Simulation summary

| Compound | Symmetry | Case | Method | Remark | Result | measured |
|---|---|---|---|---|---|---|
| YScAl2N4 | Pmmm | - | PET-OMAD-S (machine-learned potential) | - | maximum phonon frequency at Γ (simulation cell) 723.2 cm⁻¹ | - |
| (0001) A7 Sb surface | - | t_film = 7.4 Å | LDA | doubtful: the k-mesh, or the interpolation on it, may be too coarse | N(E) within ~0.2 eV of EF 0.099 states/eV per atom | - |
| Ge₂S₃Se₃Sn | P31m | two-dimensional structure, 3-layer | r2SCAN+rVV10 | doubtful | EA 5.39 eV | - |
| ordered AlP₀.₅As₀.₅ | P3m1 | neutral interstitial H, simulation box of 48 atoms | AM05 | - | calculated widest DOS gap near the Fermi level EF 0.993 eV; calculated energy gap between occupied and unoccupied states 0.000 eV | - |
| LiNaNbO₆Ta | R3 | - | GGA-PBE | doubtful: it includes the strain energy of another functional's geometry | formation energy referenced to the R3 phases of NaLiTa₂O₆ and NaLiNb₂O₆ 2.400 meV per atom | - |
| (101) CaCdF₄ surface | P4/mmm | t_film = 6.4 Å | revPBE+D3(BJ) | - | VBM depth below vacuum 7.93 eV | - |
| Ge₂HfO₈Zr | I4̄ | neutral Ge monovacancy (site 1 of 2), simulation box of 24 atoms | LDA | - | total spin magnetic moment of the cell 4 μB; maximum local spin moment 0.656 μB | - |
| hexagonal NTa₂ | P3̄1m | - | GGA-PBE | - | ΔEf -0.91 eV atom⁻¹ | formation enthalpy = -270.7 kJ/mol (298.15 K, combustion bomb calorimetry) |
| B₂CLuNi₂ | I4/mmm | - | RPBE | doubtful: the average over energy may be far from the value at the Fermi level itself, and can even change the other way | N(E) within ~0.4 eV of EF 0.414 states/eV per atom | - |
| (112̄0) ordered Mg₀.₅Cd₀.₅S surface | R3̄m | t_film = 15.2 Å | revPBE | - | calculated energy band gap 0.99 eV | - |
| InAl2GaSe6 | Cm | - | HSE06@PBE | - | calculated direct band gap 1.214 eV | - |
| Cl₂Mg | - | two-dimensional structure | LDA | - | VBM depth below vacuum 7.61 eV | - |
| (010) brannerite-type CdO₆V₂ surface | C2/m | t_film = 5.3 Å | GGA-PBE | - | VBM depth below vacuum 7.01 eV | - |
| Tl3NbSe4 | I-43m | Ta substituting for Nb, 1 in 4 | PET-OMat-S (machine-learned potential) | - | energy of substitution -0.09 eV | - |
| CHfN₂Nb₂ | P3̄m1 | - | PET-MAD-S 1.6 (machine-learned potential) | - | ΔEf -1.33 eV atom⁻¹ | - |
| (112̄0) C₂VWZr surface | R3m | t_film = 7.7 Å | r²SCAN | - | E_vac − EF 3.47 eV | - |
| vacancy-ordered double perovskite Cs₂I₆Pd | - | neutral Pd monovacancy, simulation box of 36 atoms | GGA-PBE | doubtful | total spin magnetic moment of the cell 0.000 μB | - |
| Hf3Zr | Pmm2 | neutral Hf vacancy (site 3 of 3), 32-atom cell, Hf-rich | GGA-PBE | doubtful: it includes the strain energy of another functional's geometry | defect formation enthalpy ΔHf 1.94 eV | - |
| AsGaIn₂P₂ | P3m1 | - | LDA | - | a-axis lattice constant 4.070 angstrom; lattice parameter c 9.954 angstrom | - |
| (001) InN₃Sc₂ surface | Immm | t_film = 14.4 Å | MACE-MPA-0 (machine-learned potential) | - | surface energy γ 2.61 J m-2 | - |
| Zr2AlN | P63/mmc | neutral N vacancy, 32-atom cell, from the pure elements | PET-OMat-S (machine-learned potential) | - | defect formation enthalpy ΔHf 4.17 eV | - |
| CaO₄Pd₃ | Pm3̄n | neutral Ca monovacancy, simulation box of 32 atoms | RPBE | - | N(E) within ~0.4 eV of EF 0.304 states/eV per atom | - |
| SnSi2Ge3 | I-4m2 | (100) surface, 8.1 Å film, hydrogen-capped | HSE06@PBE | - | calculated direct band gap 1.490 eV | - |
| HgSeTe₂Zn₂ | P3m1 | substitutional Mn on the Zn site (next to 3 Se and 1 Te), substitution level 1/8 | GGA-PBEsol | - | a-axis lattice constant 4.308 angstrom; lattice parameter c 10.59 angstrom; ⟨d⟩ from the doped site to its 4 NNs 2.611 angstrom; relative change in mean atomic volume 0.329 % | - |
| O₆PbSrTi₂ | Fm3̄m | - | GGA-PBEsol | doubtful | hole eff. mass (directional harmonic avg.) 1.355 m₀ | - |
| O₈Ru₂TiW | Cmm2 | substitutional F on the O site (site 1 of 4), 6.25% F doping | r²SCAN | doubtful: the average over energy may be far from the value at the Fermi level itself, and can even change the other way | N(E) within ~0.4 eV of EF 0.351 states/eV per atom | - |
| Cd₂HgSSe₂ | Imm2 | - | Stillinger-Weber (force field) | - | frequency of the lowest Γ-point optical mode (negative values denote imaginary frequencies) 69.99 cm⁻¹ | - |
| tetrarooseveltite (AsBiO₄) | - | (001) slab, t_film = 5.9 Å | SevenNet-0 (machine-learned potential) | - | surface energy γ 0.43 J m-2 | - |
| HfZr2TiO8 | Cmmm | (010) surface, 10.3 Å film | r²SCAN | - | surface energy γ 1.14 J m-2 | - |
| A15 SnTa₃ | - | substitutional In on the Sn site, 12.5% In doping | LDA | doubtful | N(E) within ~0.4 eV of EF 0.964 states/eV per atom | - |
| TiAu4 | I4/m | (110) surface, 4.6 Å film | WC | - | E_vac − EF 4.82 eV | - |
| (010) AlNbO₄ surface | Pbcn | t_film = 5.6 Å | r²SCAN | - | calculated direct band gap 4.432 eV | - |